DFT results

stannite Cu2HgSiTe4 [#121], at 4 GPa | GW (G0W0 from r2SCAN) | calculated smallest direct gap 0.844 eV
rhombohedral PtIn2GeO6 [#146], uniaxial strain ε = +2.4% along [0001] | HISS+SOC | calculated smallest direct gap 1.188 eV | uniaxial stress, positive in tension 8.687 GPa
monoclinic C2H12B2N2 [#14] | r2SCAN+D3(BJ) | lattice constant a 4.487 Å | lattice constant b 6.678 Å | density 1.106 g/cm³ | mean distance to the nearest neighbour 1.111 Å | β of the conventional cell 117.0 ° [measured: a = 4.576, b = 6.811 Å (single crystal, 100 K, single-crystal diffraction, on the paper's own axes)]
orthorhombic MgIn2GaSn2 [#72] | SOGGA11 | calculated band gap 0.00 eV
TlIBr6 [P-1] | DFT (PBEsol) (remark: doubtful) | mean electron mass 0.78 electron masses
tetragonal Sr2Sc2O5 [#123] | vdW-DF2 | hole mass (harmonic mean over directions) 1.220 m_e
Ca2Ti2SnO8 [C2/m] | r2SCAN+D3(BJ)-ATM (remark: without LO-TO splitting) | top optical phonon 686 cm⁻¹
hexagonal FeCoSi [#194] | DFT (PBEsol) | transverse speed of sound in a polycrystal 3.083 km/s | elastic Debye temperature 469.5 K
tetragonal Sr2Pd4As3Pb [#115] | LAK (remark: doubtful: it includes the strain energy of another functional's geometry) | energy of formation -0.63 eV per atom
tetragonal Rb2CaMgSb2 [#115], uniaxial strain ε = -0.5% along [001] | evGW0@r2SCAN | calculated smallest direct gap 2.280 eV
rhombohedral Cs4CdSc2Cl12 [#166], +3.38% [11-20]/[1-100] shear strain | hybrid DFT (HSE06) | calculated band gap 4.99 eV
monoclinic Mg3SnSi2O8 [#12], -1% equibiaxial strain in (100) | DFT (PBEsol) | hole mass (harmonic mean over directions) 2.345 m_e | energy relative to the unstrained cell 1.502 meV/atom | mean in-plane stress, positive in tension -1.853 GPa
orthorhombic C2H6Cl5TaTe [#36] | HSE06+D3(BJ) | calculated smallest direct gap 2.740 eV
Mg3Y3RhAgAu [P-6] | DFT (r2SCAN) | density of states within about 0.2 eV of the Fermi level 0.805 states/eV per atom
monoclinic NaLiMgZrSe4 [#10], uniaxial ε_[100] = -1.5%, ε⊥ = 0 | hybrid DFT (HSE06) | calculated band gap 1.26 eV
trigonal RbInMo2O8 [#164] | hybrid DFT (HSE06) | calculated smallest direct gap 5.833 eV
cubic MgCo6GaC2 [#225], uniaxial strain ε = +3% along [111] | DFT (r2SCAN) | density of states within about 0.2 eV of the Fermi level 0.476 states/eV per atom | spin polarisation near the Fermi level 19.81 % | largest spin moment on one atom 0.994 μB
orthorhombic GaBSbAs [#25] | DFT (PBEsol) | energy of formation 0.18 eV per atom
hexagonal BaCaNH [#186] | hybrid DFT (HSE06) | calculated smallest direct gap 2.785 eV | median energy of the optical transitions 5.689 eV
Cu2GaAlO4 [P-3m1] | GW (G0W0 from PBE) | calculated band gap 2.56 eV [measured: CuAl0.5Ga0.5O2 (alloy, R-3m): band gap 2.84 eV (optical absorption)]
orthorhombic Ru3Ni5 [#65] | SevenNet-l3i5 (machine-learned potential) | volume 12.0 Å³ per atom
tetragonal Co6SnTeSe [#107], spin-paired calculation | DFT (PBEsol) | volume 13.6 Å³ per atom
monoclinic Sc3CuPd [#10] | DFT (PBEsol) | volume 19.6 Å³ per atom
tetragonal VPO5 [#135], uniaxial ε_[001] = +2%, ε⊥ = 0 | hybrid DFT (HSE06) | mean electron mass 2.80 electron masses